How well do first-principles methods describe K2VF5·H2O (C2/c)?

### Volume
| source | value | notes |
|---|---|---|
| r²SCAN+U | 13.56 Å³/atom | calculated |
| experiment | 13.87 Å³/atom | 293 K, diffraction |